Computed values

formula	space group	case	functional	remark	result	measured
PbTa$_{2}$O$_{6}$ (lead metatantalate)	P4/mmm	+1.5% strain applied along the [001] axis	GGA-PBEsol	-	energy relative to the unstrained cell 2.997 meV/atom; uniaxial stress, positive in tension 4.490 GPa	-
Hf$_{3}$Pt$_{2}$SSe$_{9}$	P3m1	-	rVV10	-	bulk modulus 39 GPa	-
LiCaScF$_{6}$	P$\bar{6}$	-	r²SCAN	-	energy of formation -4.0 eV/atom	-
GeS2	I-42d	-	HSE	-	volume 25 Å³/atom	volume = 22.88 Å³/atom (diffraction)
Rb2ZnGeSe4	I-42m	-2% biaxial strain in the (100) plane	r²SCAN	-	lattice constant c 6.490 Å; density 4.688 g/cm³; mean distance to the nearest neighbour 2.609 Å; shortest distance from Zn to its first shell of neighbours 2.495 Å; longest distance from Zn to its first shell of neighbours 2.495 Å; strain normal to the (100) plane 1.158 %	-
Mg3Cu2	P-3m1	on the lattice of Mg3Zn2	r²SCAN	-	resistivity from phonons at 300 K (in the basal plane) 9.489 μΩ cm; resistivity from phonons at 300 K (along c) 9.043 μΩ cm; electron-phonon coupling constant λ 0.421; electrons' mean free path at 300 K 10.57 nm	-
SrWO4	Cmc21	-	GGA-PBEsol	without LO-TO splitting	top optical phonon 864 cm-1	SrWO4 (I41/a): highest zone-centre phonon = 921 cm⁻¹ (room-temperature Raman scattering)
NaMoCl$_{6}$	R$\bar{3}$	uniaxial [0001] strain of +3%, laterally clamped	r²SCAN	-	density of states within about 0.2 eV of the Fermi level 0.603 states/eV per atom; spin polarisation near the Fermi level 100 %; largest spin moment on one atom 0.836 μB; energy relative to the unstrained cell 1.670 meV/atom; uniaxial stress, positive in tension 0.658 GPa	-